DFT results

[r²SCAN+D4] InNaO2 (space group #166): calculated smallest direct gap = 2.808 eV; vs experiment: optical gap 3.85 eV (from a Tauc plot, at an unstated temperature, by diffuse reflectance, on a powder)
[r²SCAN] RhSi2 (space group #225): Poisson's ratio (Hill average) = 0.418, longitudinal speed of sound in a polycrystal = 6.016 km/s, transverse speed of sound in a polycrystal = 2.260 km/s, elastic Debye temperature = 309.9 K
[HSE06] V4Ni (space group C2/m), on the lattice of V4Rh: calculated band gap = 0.00 eV
[SCAN] Cd2STe3Zn2 (space group #156): hole mass (harmonic mean over directions) = 0.222 m_e
[CAM-B3LYP] BeHg2Se2Te (space group Imm2): volume = 26.7 Å³/atom
[PBEsol] AsTa (space group #109): volume = 17.0 Å³/atom
[WC] AlO6ScY2 (space group #12), same cell size and shape as ScIn2AlO6: calculated band gap = 4.16 eV
[DSH] Hf2N2Se (space group P63/mmc): calculated smallest direct gap = 2.963 eV